Calculated properties

- SSeTi (space group P63mc), freestanding sheet, 4 layers: r2SCAN+rVV10 (remark: doubtful: the gap is so narrow that the bands may be crossed or inverted) calculated VBM–CBM gap 0.14 eV
- monoclinic zirconium oxide(010) slab, 10.5 Å film: DFT (PBEsol) calculated VBM–CBM gap 2.10 eV [expt.: bulk ZrO2 (P21/c): band gap 5.5 eV]
- Ga2Li3(0001) slab (space group R-3m), 9.2 Å film: DFT (PBE) calculated VBM–CBM gap 0.00 eV
- C2TiW (space group R-3m): DFT (PBE) calculated VBM–CBM gap 0.00 eV